AlAs (P4/nmm) by rev-vdW-DF2 => volume 22.9 Å³ per atom [expt.: AlAs (F-43m): volume = 22.67 Å³/atom (diffraction)]
HfZrCSb (P63mc) by r2SCAN+rVV10 => density of states within about 0.2 eV of the Fermi level 0.465 states/eV per atom
Ta5W (P4/mmm) by optB86b-vdW => volume 17.5 Å³ per atom
Sc2In2Ga3N7 (R3m) by HSE => mean electron effective mass 0.31 electron masses
Fe5Co (Cmmm) by PBEsol+SOC => density of states within about 0.2 eV of the Fermi level 0.653 states/eV per atom, largest spin moment on one atom 2.525 μB, largest orbital moment on one atom, in size 0.077 μB
BeZnPb2P2As2 (P1) by AM05 => density of states within about 0.2 eV of the Fermi level 0.032 states/eV per atom
SrNb2O6 (Pbam) by r²SCAN => volume 13.4 Å³ per atom [expt.: SrNb2O6 (P21/c): volume = 13.18 Å³/atom (diffraction)]
ordered Mo0.25W0.75 (P4/mmm) by GGA-PBEsol => density of states within about 0.2 eV of the Fermi level 0.489 states/eV per atom, mean Fermi velocity 5.648 10⁵ m/s, Drude plasma energy (mean over directions) 7.396 eV, Drude plasma energy (in the basal plane) 7.435 eV, Drude plasma energy (along c) 7.317 eV, resistivity times mean free path, ρλ (mean over directions) 8.276 10⁻¹⁶ Ω m²
Cs2ZrBr5I (I4mm) by SevenNet-l3i5 (machine-learned potential) => shear modulus (Hill average) 3.98 GPa, Young's modulus (Hill average) 10.39 GPa, elastic constant C11 14.88 GPa, elastic constant C12 5.01 GPa, elastic constant C13 6.74 GPa, elastic constant C33 12.74 GPa
ordered Ta0.5Nb0.5OBr2I (Cm), -0.8% uniaxial strain along [001] by rVV10 => volume 27.9 Å³ per atom
ordered Cd0.75Hg0.25S0.5Te0.5 (R3m) by r²SCAN (remark: without LO-TO splitting) => highest zone-center phonon frequency 275 cm⁻¹
HgZn2S3 (P63mc) by PET-OMat-S+D3(BJ) (machine-learned potential) => lowest optical phonon at the zone centre (negative if imaginary) 22.76 cm⁻¹, mean lattice thermal conductivity at 300 K 2.167 W/(m K), lattice thermal conductivity across the c axis at 300 K 2.825 W/(m K), lattice thermal conductivity along the c axis at 300 K 0.851 W/(m K), mean lattice thermal conductivity at 300 K with a single isotope of each element 2.245 W/(m K)